[HSE06@PBE] orthorhombic LaSO (No. 64), (110) slab, 5.4 Å film: computed band gap = 3.2 eV; vs measured: LaSO (Cmce): optical gap = 2.56 eV (the onset of absorption within the sulphur pairs, at an unstated temperature, by diffuse reflectance, on a powder)
[revPBE+D3(BJ)] tetragonal Cu2ZnPbS4 (No. 82), (100) slab, 13.9 Å film (remark: doubtful: it includes the strain energy of another functional's geometry): surface energy = 1.0 J/m²
[PBE] monoclinic YHfZrTi (No. 8): computed band gap = 0.0 eV
[PBE+D3(BJ)] monoclinic ZrSnSe4 (No. 10): mean spacing of the layers = 5.971 Å
[SevenNet-l3i5 (machine-learned potential)] FePd2Pt (Fmmm): volume = 15 Å³ per atom
[PBEsol] rhombohedral Cu5Zn2 (No. 166) (remark: doubtful: it includes the strain energy of another functional's geometry): formation energy = 0.0 eV per atom
[PBE] Ag (Fm-3m): Poisson's ratio (Hill average) = 0.361, longitudinal speed of sound in a polycrystal = 3.567 km/s, transverse speed of sound in a polycrystal = 1.662 km/s, elastic Debye temperature = 213.3 K; vs measured: Poisson's ratio = 0.38 (fcc), longitudinal speed of sound = 3.65 km/s (polycrystal, 295 K), transverse speed of sound = 1.61 km/s (polycrystal, 295 K), Debye temperature = 215 K (fcc)
[PBE+D3(BJ)] Ge3N4 (I-43d), neutral N interstitial, 28-atom cell: net spin moment of the cell = 1 μB, largest spin moment on one atom = 0.305 μB
[PBE+D3(BJ)] monoclinic CaMgCl4 (No. 12), O dopant on a Cl site (OCl) (next to 1 Ca and 2 Mg), 1 in 24: lattice constant a = 13.43 Å, lattice constant b = 3.830 Å, lattice constant c = 6.642 Å, mean distance from the doped site to its 3 nearest neighbours = 2.173 Å, change in volume per atom = -0.660 %
[LDA] rhombohedral Sb2SeTe2 (No. 160), 2D form, 1 layer: cleavage energy = 0.4 J/m²
[PBE] hexagonal HfN (No. 194): formation energy = -1.7 eV per atom; vs measured: HfN (B1, Fm-3m): formation enthalpy = -88.2 kcal/mol (298 K)
[PW91] WC-type NbN, C dopant on a N site (CN), under -0.5% of biaxial strain in the (0001) plane, 1 in 27 (remark: doubtful: it includes the strain energy of another functional's geometry): substitution energy = 2.1 eV
[PBEsol] LaRu2P2 (I4/mmm), Co substituting for Ru, 1 in 10: lattice constant a = 3.973 Å, lattice constant c = 10.75 Å, mean distance from the doped site to its 4 nearest neighbours = 2.254 Å, change in volume per atom = -0.629 %
[r²SCAN] face-centered cubic Pd, (001) slab, 5.9 Å film: mean distance to the nearest neighbour = 2.751 Å, distance between the film's outermost nuclei = 3.861 Å, shortest distance between two atoms = 2.751 Å
[PET-OMat-S (machine-learned potential)] RuIrW2O10 (Cm): volume = 14 Å³ per atom
[PBE] rhombohedral MgLa2TiO6 (No. 148), (11-20) slab, 11.1 Å film (remark: doubtful: it includes the strain energy of another functional's geometry): surface energy = 1.0 J/m²
[PBE] MoOS (F-43m), (110) surface, 5.9 Å film: work function = 4.5 eV
[LDA] rhombohedral InGaNSb (No. 160), (11-20) slab, 5.8 Å film (remark: doubtful): density of states within about 0.2 eV of the Fermi level = 0.145 states/eV per atom
[PBEsol] trigonal ordered Cd0.5Zn0.5S0.75Se0.25 (No. 156), neutral S-on-Se antisite (SSe), 32-atom cell, from the pure elements: formation energy = -0.3 eV
[PET-OMat-S (machine-learned potential)] rhombohedral ordered Cs0.5K0.5Br (No. 166), (11-20) slab, 9.9 Å film: surface energy = 0.2 J/m²
[PBE] orthorhombic LiMg (No. 38), neutral vacant Mg site (VMg), under -1.5% of biaxial strain in the (10-10) plane, 32-atom cell: mean outward shift of the defect site's first shell of neighbours = -0.027 Å, largest shift of a host atom = 0.064 Å
[LDA] cubic Co (No. 225), (111) slab, 14.0 Å film: magnetic moment = 1.6 μB per atom
[PET-OMat-S (machine-learned potential)] GeSi9C4 (Cm), Ga substituting for Si (site 4 of 9), 1 in 18: substitution energy = 0.4 eV
[PET-OMat-S (machine-learned potential)] ScAl3N4 (Pm-3m): highest zone-centre vibration of the computed cell = 694.5 cm⁻¹, energy of mixing from ScN and AlN in the Fm-3m structure = 165.0 meV/atom